V6Si5 (Ibam): calculated and measured properties

Volume. Measurements give 13.22 Å³/atom (diffraction). Calculations give 12.71 Å³/atom with DFT-PBEsol and 12.93 Å³/atom with DFT (r2SCAN).

Formation energy. In the lab it is -557 kJ/mol, or -0.525 eV per atom (formation enthalpy, give or take 0.021) and -542 kJ/mol, or -0.511 eV/atom (formation enthalpy, 298 K, Knudsen effusion mass spectrometry). Calculations give -0.573 eV/atom with DFT (r2SCAN) and -0.611 eV/atom with DFT-PBEsol.